Computed values

formula, space group, system, method, remark, result, expt.
layered hexagonal MgMoN2, -, -, r2SCAN, -, V/N 9.6 A^3/atom, "volume 9.68 Å³/atom (298 K, diffraction)"
hexagonal intermetallic LaAcIn, "P6_3/mmc, no. 194", -, r2SCAN, -, volumetric mass density 7.58 g/cc; ΔE vs. competing phases 29 meV atom⁻¹; E_coh 3.72 eV per atom; total density of states (TDOS) at E_F 1.26 per eV per atom, -
monoclinic B8O14PbSr, "Pm, no. 6", -, r2SCAN, -, volumetric mass density 4.94 g/cc; ΔE vs. competing phases 0 meV atom⁻¹; E_coh 6.54 eV per atom, -
MgCu2Ge, Fm-3m, -, "r2SCAN, for the best-conducting or the mean polarisation", above a zero of ε1 at 1.05 eV that is too damped to count, lowest plasmon energy ħω_p (highest-conductivity or averaged polarization) 15.88 eV, -
γ-O2Te, "P2_12_12_1, no. 19", -, r2SCAN, -, high-frequency relative permittivity 4.56; lowest Γ-point optical vibrational wavenumber 54 cm⁻¹; ω_max(Γ) with LO–TO splitting 818 cm⁻¹, "O2Te (alpha, tetragonal paratellurite, P41212): electronic permittivity 5.38 (single crystal, along c, 300 K, FT-IR reflectance)"
hexagonal MoBe4C3 (molybdenum beryllium carbide), "P6_3/mmc, no. 194", -, r2SCAN, -, magnetic moment per atom 0.00 μB per atom, -
cubic intermetallic TiAu2Cd, "Fm-3m, no. 225", -, r2SCAN, -, heat of formation -0.33 eV per atom, -
tetragonal Re8RuAl2Si3 (rhenium ruthenium aluminum silicide), "P4/mmm, no. 123", -, r2SCAN, -, V/N 13.6 A^3/atom, -
ZnAs2, P21/c, -, r2SCAN+rVV10, -, heat of formation -0.20 eV per atom, "formation enthalpy -0.144 eV/atom (single crystal, 298.15 K)"
orthorhombic ScCoC2 (scandium cobalt carbide), "Amm2, no. 38", -, r2SCAN, -, rigidity modulus 103.2 GPa; Young modulus 263 GPa, -
trigonal Mg3Ga2N4 (magnesium gallium nitride), "P-3m1, no. 164", -, r2SCAN, -, V/N 11.5 A^3/atom, -
hexagonal CsYO2 (cesium yttrium oxide), "P6_3/mmc, no. 194", -, HSE06, -, calculated E_g^dir 4.50 eV; volumetric mass density 5.74 g/cc; ΔE vs. competing phases -25 meV atom⁻¹, -
tetragonal PtO (platinum oxide), "P4_2/mmc, no. 131", -, r2SCAN+rVV10, -, V/N 12.7 A^3/atom, volume 12.34 Å³/atom (diffraction)
In4AlF7, I-4, -, optB86b-vdW, -, volumetric mass density 4.20 g/cc, -
tetragonal intermetallic VFeCo, "I4mm, no. 107", -, r2SCAN, -, "spin polarisation P of the electric current -9 %; ω_p,min over all directions 3.95 eV; highest Drude plasma frequency along any direction 5.02 eV; ρλ figure of merit 8.7 10⁻¹⁶ Ω m²; minimum ρλ over the transport axes 7.8 10⁻¹⁶ Ω m²; ρλ figure of merit along the least favorable axis 11.1 10⁻¹⁶ Ω m²", -
SrCd2Sn2, I4/mmm, element: Sr, "a learned potential, harmonic, on a structure that the potential relaxed and DFT didn't", -, "lowest zone-center optical phonon frequency (MLIP, imaginary shown as negative) -49 cm⁻¹; highest zone-centre mode wavenumber from an ML force field neglecting LO/TO splitting 180 cm⁻¹; lowest phonon frequency at cell-doubling wavevectors from a machine-learning potential (negative if imaginary) -32 cm⁻¹; most negative phonon frequency (MLIP, 0 if no imaginary modes) -49 cm⁻¹; maximum phonon frequency (machine-learning potential) 180 cm⁻¹", -
CaGaGe, P63/mmc, -, r2SCAN, -, V/N 22.1 A^3/atom, volume 22.31 Å³/atom (diffraction)
BaTl6, R-3, -, "r2SCAN, for the best-conducting or the mean polarisation", -, lowest plasmon energy ħω_p (highest-conductivity or averaged polarization) 9.84 eV, -
delafossite AgO2Rh, -, -, DD-r2SCANH with spin-orbit coupling, -, "smallest vertical gap relative to the band gap E_g, both from DD-r2SCANH 0.29 eV", -
beta-AlB4Lu, -, -, "PBEsol, at 300 K with vibrations", -, vibrationally corrected PBEsol equilibrium volume at 300 K 9.75 A^3/atom, "volume 9.88 Å³/atom (298 K, diffraction)"
hexagonal intermetallic YbHg2, "P6/mmm, no. 191", -, r2SCAN, -, magnetic moment per atom 0.00 μB per atom, -
NbS2ICl, C2/m, -, r2SCAN+rVV10, -, magnetic moment per atom 0.00 μB per atom, -
tetragonal intermetallic Zr2ReIn, "P4/mmm, no. 123", -, PBEsol, -, maximum-to-minimum directional resistivity ratio 1.14; phonon contribution to the resistivity at T = 300 K along the best-conducting axis 28.26 μΩ·cm; ρ(300 K) for 8 nm × 8 nm wire 55.6 μΩ·cm; Drude relaxation time at 300 K 22.0 fs; ħω_p (PBEsol) 2.75 eV; phonon-limited electrical resistivity at 77 K from the Ziman formula 4.77 μΩ·cm, -
LaRhO3, Pnma, -, r2SCAN, -, V/N 12.5 A^3/atom, "volume 12.43 Å³/atom (294 K, diffraction)"
orthorhombic intermetallic YZn2, "Imma, no. 74", -, r2SCAN+rVV10, -, heat of formation -0.45 eV per atom, "formation enthalpy -143.8 kJ/mol (powder, 298 K, zinc vapour pressure by dew point)"
ThPo, Pm-3m, -, r2SCAN, -, V/N 30.9 A^3/atom, -
Rb2CuGaP2, Pmmn, -, r2SCAN+rVV10, -, magnetic moment per atom 0.00 μB per atom, -
orthorhombic Nd2Ni3As4 (neodymium nickel arsenide), "C222, no. 21", -, "a learned potential, quasi-harmonic to first order, on a structure that the potential relaxed and DFT didn't", -, mean linear thermal expansivity at 300 K calculated with a machine-learned force field (MLFF) 12.4 ppm/K; mean linear thermal expansion coefficient from 300 to 1000 K predicted by a machine-learning potential 12.9 ppm/K; Grüneisen parameter γ at 300 K (MLIP) 1.89; MLIP-predicted isochoric thermal pressure coefficient at 300 K 4.21 MPa/K; linear thermal expansion coefficient along the a axis at 300 K from a machine-learning potential 14.4 ppm/K; b-axis CTE at 300 K (ML potential) 8.8 ppm/K, -
KBa(BH4)2, R-3m, -, r2SCAN+rVV10, -, magnetic moment per atom 0.00 μB per atom, -
hexagonal Li3Pt3BeB (lithium platinum beryllium boride), "P-6, no. 174", -, r2SCAN, -, V/N 12.0 A^3/atom, -
hexagonal HTeY, "P-6m2, no. 187", -, HSE06, -, calculated bandgap energy 2.23 eV, -
tetragonal BiF5 (bismuth fluoride), "I4/m, no. 87", -, G0W0 with spin-orbit coupling, -, calculated bandgap energy 5.90 eV, -